At the r2SCAN level, trigonal Be2Hg2SeTe3 in P3m1, No. 156 shows a cell volume per atom of 27.4 Å³/atom.
According to LDA, orthorhombic ZrSi3C4 in Amm2, No. 38 (cell parameters taken from TiSi3C4) has a theoretical direct band gap of 1.468 eV.
At the r2SCAN level, tetragonal La2BaO2 in I4/mmm, No. 139 (+2% biaxial strain parallel to (110)) shows a strain perpendicular to the (110) plane of -0.655 %.
According to r2SCAN, V2PdAuS4 in P-3m1 has a theoretical E_gap of 0.00 eV.
At the HLE16 level, triclinic In2RbCsBr4 in P1, No. 1 shows a theoretical E_gap of 3.62 eV.
According to rVV10, triclinic C9H7N5 in P-1, No. 2 (pressure: 4.5 GPa) (remark: doubtful: the cell isn't fully relaxed) has a CBM effective mass of 2.96 m0.
At the r2SCAN+D3(BJ) level, monoclinic ScSeF in C2/m, No. 12 shows a CBM effective mass of 0.99 m0.
At the PBEsol level, monoclinic Cr3MoB4 in Pm, No. 6 shows a ρ_calc of 7.019 g cm⁻³, a mean nearest-neighbor separation of 1.977 angstrom, an a of 4.252 angstrom, a b-axis lattice constant of 2.940 angstrom, a lattice constant c of 5.589 angstrom and a cell angle beta (conventional cell) of 91.77 degrees.
At the LDA level, monoclinic Li3KH4Se4 in P2, No. 3 shows a hole eff. mass (directional harmonic avg.) of 1.013 m0.
According to rigid-ion Morse (force field), monoclinic Zr3Sr2O8 in C2/m, No. 12 has a lowest zone-centre optic mode frequency (negative when imaginary) of 107.0 cm⁻¹.
According to MACE-MPA-0 (machine-learned potential), HfTa6P4 in P-6m2 has a formation energy from the elements of -0.77 eV/atom.
At the PBEsol level, tetragonal magnesium indium selenide in P-42m, No. 111 shows a bulk elastic modulus of 33 GPa.
According to PET-MAD-S 1.6 (machine-learned potential), gamma-ZrH in P42/mmc has a cell volume per atom of 13.2 Å³/atom. As measured, it has a volume of 13.01 Å³/atom (diffraction).
According to r2SCAN+D3(BJ), BiSbP2Te6 in Cm (-1.5% biaxial strain in the (100) plane) has an a of 14.71 angstrom, a b-axis lattice constant of 4.043 angstrom, a lattice constant c of 10.26 angstrom, a ρ_calc of 6.349 g cm⁻³, a mean nearest-neighbor separation of 2.746 angstrom and a minimum first-shell coordination distance d_min of Te of 2.535 angstrom.
According to MACE-MPA-0 (machine-learned potential), tetragonal RuMnGdGe2 in I-4m2, No. 119 (remark: not the ground state; without LO-TO splitting) has a top zone-centre optical mode of 253 cm⁻¹.
At the r2SCAN level, trigonal VInMgCl6 in P312, No. 149 shows a DOS near EF (about ±0.2 eV) of 0.451 states/eV per atom, a DOS spin polarization near EF of 98.87 % and a largest local magnetic moment (spin contribution) of 2.088 μB.